Computed values

## Mn₂SrO₄ (space group P2₁/m)
r2SCAN+U+rVV10 results
largest site-resolved magnetic moment: 3.30 Bohr magnetons
J_s: 0.00 T
magnetic energy difference ΔE = E_other − E_FM (lowest-energy other order): -55 meV per magnetic atom

## Rh3Pt6B (space group R3m)
r2SCAN results
largest site-resolved magnetic moment: 1.08 Bohr magnetons
J_s: 0.00 T
modulus of the electron spin polarization P(E_F): 0.0 %
magnetic energy difference ΔE = E_other − E_FM (lowest-energy other order): -2 meV per magnetic atom

## MnCo3N (space group Pm-3m)
r2SCAN results
largest site-resolved magnetic moment: 3.88 Bohr magnetons
J_s: 1.87 T
modulus of the electron spin polarization P(E_F): 15 %

## Cu₆Gd₂P₅ (space group I4/mmm)
r2SCAN results
remark: the magnetic order is undecided
largest site-resolved magnetic moment: 7.03 Bohr magnetons
J_s: 0.82 T
modulus of the electron spin polarization P(E_F): 12 %
magnetic energy difference ΔE = E_other − E_FM (lowest-energy other order): 2 meV per magnetic atom

## Mn₂ReH₆ (space group Fm3̄m)
r2SCAN+rVV10 results
largest site-resolved magnetic moment: 3.95 Bohr magnetons
J_s: 0.00 T
modulus of the electron spin polarization P(E_F): 0.0 %
magnetic energy difference ΔE = E_other − E_FM (lowest-energy other order): -136.1 meV per magnetic atom

## MnMo2O4 (space group Fd-3m)
r2SCAN+U+rVV10 results
largest site-resolved magnetic moment: 4.06 Bohr magnetons
J_s: 0.00 T
magnetic energy difference ΔE = E_other − E_FM (lowest-energy other order): -143.7 meV per magnetic atom

## CuMnLi₂P₂ (space group I4̄2d)
r2SCAN results
largest site-resolved magnetic moment: 3.83 Bohr magnetons
J_s: 0.52 T
modulus of the electron spin polarization P(E_F): 100 %
magnetic energy difference ΔE = E_other − E_FM (lowest-energy other order): 81.4 meV per magnetic atom

## Nb₂I₇ (space group C2)
r2SCAN+rVV10 results
largest site-resolved magnetic moment: 0.80 Bohr magnetons
J_s: 0.00 T
magnetic energy difference ΔE = E_other − E_FM (lowest-energy other order): -2 meV per magnetic atom

## U2Si (space group Cmcm)
r2SCAN results
largest site-resolved magnetic moment: 1.31 Bohr magnetons
J_s: 0.02 T
modulus of the electron spin polarization P(E_F): 24 %

## Al₅V₁₁ (space group Pm3̄m)
r2SCAN results
largest site-resolved magnetic moment: 1.88 Bohr magnetons
J_s: 0.00 T
modulus of the electron spin polarization P(E_F): 0.0 %

## Al₂NiS₄ (space group P3̄m1)
r2SCAN+rVV10 results
largest site-resolved magnetic moment: 1.44 Bohr magnetons
J_s: 0.17 T
magnetic energy difference ΔE = E_other − E_FM (lowest-energy other order): 0.0 meV per magnetic atom

## Sr2CrMoO6 (space group Fm-3m)
r2SCAN results
largest site-resolved magnetic moment: 2.19 Bohr magnetons
J_s: 0.20 T
modulus of the electron spin polarization P(E_F): 100 %
magnetic energy difference ΔE = E_other − E_FM (lowest-energy other order): 144 meV per magnetic atom

## chromium(II,III) fluoride (space group Imma)
r2SCAN+U results
remark: the magnetic order is undecided
largest site-resolved magnetic moment: 3.02 Bohr magnetons
J_s: 0.00 T
magnetic energy difference ΔE = E_other − E_FM (lowest-energy other order): -1 meV per magnetic atom
lab value: Cr2F5 (C2/c): ordered moment = 2.66 μB (for Cr, 2 K, neutron powder diffraction)

## ScFeLiS₃ (space group P6₃22)
r2SCAN+rVV10 results
largest site-resolved magnetic moment: 3.41 Bohr magnetons
J_s: 0.00 T
magnetic energy difference ΔE = E_other − E_FM (lowest-energy other order): -124 meV per magnetic atom

## MnCoP (space group F-43m)
PBE results
largest site-resolved magnetic moment: 2.78 Bohr magnetons
J_s: 0.91 T
modulus of the electron spin polarization P(E_F): 100 %
magnetic energy difference ΔE = E_other − E_FM (lowest-energy other order): 107 meV per magnetic atom
lab value: MnCoP (Pnma): saturation moment per atom = 1 μB (approximate)

## Al₃FeYb₂ (space group R3̄m)
r2SCAN results
largest site-resolved magnetic moment: 2.85 Bohr magnetons
J_s: 0.25 T
modulus of the electron spin polarization P(E_F): 6 %
magnetic energy difference ΔE = E_other − E_FM (lowest-energy other order): 54 meV per magnetic atom